Simulation summary

crystal  space group  system  functional  remark  calculated band gap [eV]  experimental value
monoclinic GeS₄Se₂Sn₃Te₂  Cm, no. 8  -  HSE06+D3(BJ)  -  0.50  -
monoclinic strontium indium niobium oxide (Sr₂InNbO₆)  P2₁/c, no. 14  (010) slab, film thickness 5.8 Å  DFT (r2SCAN)  -  3.38  -
tetragonal Y-Ni-Au compound Y₅NiAu₄  P4/mmm, no. 123  (101) slab, film thickness 10.3 Å  HISS  -  0.00  -
rhombohedral As₃BiIr₄S₄  R3, no. 146  -  DFT (LDA)  -  1.26  -
HfO2  Pmn21  (100) surface, 6.8 Å film  hybrid DFT (HSE06)  doubtful: two programs disagree under PBEsol  5.06  bulk HfO2 (amorphous): band gap 5.7 eV (electron energy loss spectroscopy)
InGaTe  P3m1  (11-20) surface, 8.3 Å film  hybrid DFT (HSE06)  -  0.00  -
Cu2CrS4  I-42m  -  DFT (LDA)  -  0.22  -
rhombohedral magnesium cadmium sulfide (Mg₂Cd₃S₅)  R3̄m, no. 166  (112̄0) slab, film thickness 5.6 Å  DFT (r2SCAN)  -  0.00  -
tetragonal Mn-Ni compound Mn₃Ni₂  P4/mmm, no. 123  (001) slab, film thickness 7.6 Å  hybrid DFT (HSE06)  -  0.00  -
tetragonal Sc-Ti-In compound ScTi₄In₅  P4/mmm, no. 123  -  DFT (r2SCAN)  -  0.00  -
CuAlSSe  Cc  (010) surface, 7.6 Å film  hybrid DFT (HSE06)  -  2.90  -
tetragonal Mg-Au-Sn compound Mg₂AuSn  P4/mmm, no. 123  (110) slab, film thickness 6.9 Å  hybrid DFT (HSE06)  -  0.00  -
orthorhombic potassium sodium phosphide (KNa₂P)  Pmmn, no. 59  (100) slab, film thickness 14.7 Å  GW (G0W0 from r2SCAN)  -  1.03  -
monoclinic AsSb₂Te₆Tl₃  C2/m, no. 12  -  DFT (PBEsol)  doubtful: it relaxed to a cell whose proportions differ from the given one's by over 8%  0.03  -
orthorhombic Nb-W compound Nb₁₁W  Immm, no. 71  (001) slab, film thickness 14.7 Å  DFT (PBEsol)  -  0.00  -
hexagonal hafnium titanium cobalt antimonide (Hf₃Ti₃CoSb₂)  P6̄2m, no. 189  -  hybrid DFT (HSE06)  -  0.00  -
Sc-Pt-In compound ScPt₂In  -  thin (110)-oriented layer, ≈9 Å thick, In → Ga substitution at the outermost In sites  hybrid DFT (HSE06)  -  0.00  -
monoclinic Ag₂CdGeSe₃Te  Cm, no. 8  (010) slab, film thickness 8.4 Å  HISS  -  2.18  -
rubidium magnesium silver telluride (RbMgAgTe₂)  -  thin (100)-oriented layer, approximately 9 Å thick  DFT (r2SCAN)  -  1.86  -
trigonal AsHgSb  P3m1, no. 156  (112̄0) slab, film thickness 4.0 Å  BEEF-vdW  -  0.18  -
tetragonal Pd-Au-Ag-In compound PdAuAgIn  I4̄m2, no. 119  -  DFT (PBEsol)  -  0.00  -
tetragonal Li₂MgS₄Si  I4̄2m, no. 121  -  hybrid DFT (HSE06)  -  4.33  -
orthorhombic Pb₂SeTe  Pmn2₁, no. 31  (010) slab, film thickness 12.6 Å  hybrid DFT (HSE06)  doubtful: the cells may differ in a second way, such as a distortion that only some of them made, so their differences needn't come from the stated change  1.06  bulk PbSe0.5Te0.5 (alloy, Fm-3m): band gap 0.3 eV (300 K, optical gap)
rhombohedral titanium aluminum nitride (Ti₃AlN)  R3̄m, no. 166  -  PBEsol+DMFT  -  0.00  -